* cubic scandium(III) carbonate (Sc2(CO3)3) (No. 199), positive charge carriers (holes): HSE06 + spin-orbit coupling (remark: The holes are so heavy that they may hop rather than move in bands, which the calculation assumes) peak relaxation-time-normalized power factor at 300 K 7.1 ×10¹⁰ W/(m K² s), peak relaxation-time-normalized power factor at 600 K 8.0 ×10¹⁰ W/(m K² s), peak relaxation-time-normalized power factor at 900 K 8.0 ×10¹⁰ W/(m K² s)
* cubic Al4Sb3As (No. 215), Al 2p, reference: aluminium, in space group 225: r2SCAN EB referred to the valence-band maximum (VBM) 72.87 eV, shift in binding energy 0.17 eV, initial-state CLS -0.26 eV, core-hole screening contribution to the binding energy shift 0.43 eV
* hexagonal Sr4Nb2O9 (No. 176), Sr 3d, reference: strontium, in space group 225: r2SCAN EB referred to the valence-band maximum (VBM) 131.12 eV, shift in binding energy -3.08 eV, initial-state CLS -4.86 eV, core-hole screening contribution to the binding energy shift 1.79 eV
* sulvanite Cu3NbTe4 (P-43m), holes: HSE06 + spin-orbit coupling thermopower S with 1e+18 carriers/cm³ at 600 K 546 μV/K, thermopower S with 1e+19 carriers/cm³ at 600 K 350 μV/K, thermopower S with 1e+20 carriers/cm³ at 600 K 172 μV/K, thermopower S with 1e+21 carriers/cm³ at 600 K 67 μV/K
* MgZn3Te4 (I-42m): HSE06 electronic dielectric constant 6.67, refractive index 2.58, Δn 0.003, sub-bandgap reflectance 0.195, clamped-ion polarisability 36.7 Å³ per formula unit
* tetragonal copper(I) tetrathiophosphate (Cu3PS4) (No. 121): r2SCAN + spin-orbit coupling (remark: The undoped crystal's own electrons and holes change the coefficient by 10 μV/K or more up to 10¹⁸ per cm³ at 900 K, and the second set's often at heavier doping and lower temperature too. Those values hang on the gap, and on giving electrons and holes the same relaxation time. r2SCAN usually makes a gap too narrow. HSE06 gives these bands a gap of 2.11 eV) intrinsic S at T = 600 K (DOS scattering model) -764 μV/K, intrinsic S at T = 900 K (DOS scattering model) -546 μV/K
* tetragonal thallium gallium selenide (TlGaSe2) (No. 140), positive charge carriers (holes): HSE06 + spin-orbit coupling thermopower S with 1e+18 carriers/cm³ at 900 K 266 μV/K, thermopower S with 1e+19 carriers/cm³ at 900 K 401 μV/K, thermopower S with 1e+20 carriers/cm³ at 900 K 214 μV/K, thermopower S with 1e+21 carriers/cm³ at 900 K 62 μV/K
* rhombohedral Sr3Rh2O6 (No. 167): r2SCAN √⟨u_c²⟩ of Sr at 298 K 0.082 Å, r.m.s. amplitude of thermal vibration of Sr transverse to the c-axis at T = 298 K 0.073 Å, √⟨u_c²⟩ of Rh at 298 K 0.054 Å, r.m.s. amplitude of thermal vibration of Rh transverse to the c-axis at T = 298 K 0.065 Å, √⟨u_c²⟩ of O at 298 K 0.080 Å, r.m.s. amplitude of thermal vibration of O transverse to the c-axis at T = 298 K 0.080 Å
* tetragonal nickel tantalate (NiTa2O6) (No. 136), T/K = 600: r2SCAN+U cutoff frequency for 50% of the phonon heat transport 79 cm-1, cutoff frequency for 90% of the phonon heat transport 306 cm-1
* monoclinic Cs2SiS3 (No. 12): r2SCAN+rVV10 per-axis rms displacement of Cs atoms from equilibrium at 0 K 0.052 Å, per-axis rms displacement of Si atoms from equilibrium at 0 K 0.053 Å, per-axis rms displacement of S atoms from equilibrium at 0 K 0.063 Å
* tetragonal Cu2MnInS4 (No. 121), T/K = 300: r2SCAN (remark: metallic, and in good metals electrons carry most of the heat; the lattice part leaves out scattering by electrons, so may be too high) phononic part of the thermal conductivity 11 W/mK, κL (isotopically pure) 11 W/mK, lattice thermal conductivity at a grain size of 100 nm 4.6 W/mK, lattice thermal diffusivity αL 6.0 mm²/s, isochoric heat capacity per unit volume 1.88 MJ/(m³ K), heat-capacity-weighted anharmonic linewidth (% of frequency) 1.8
* CaPd2As2 (I4/mmm): r2SCAN unscreened plasma energy ħω_pl 5.0 eV, square root of the mean-square Fermi velocity 0.71 ×10⁶ m/s, spin-summed density of states at the Fermi energy 0.35 per eV per atom, Eliashberg coupling constant λ 0.57, electron-phonon coupling parameter for transport 0.58, phonon energy ħω where cumulative λtr(ω) reaches λtr/2 7.6 meV; vs expt.: electron–phonon coupling constant 0.474 (by McMillan's formula, inverted McMillan formula from Tc and the Debye temperature)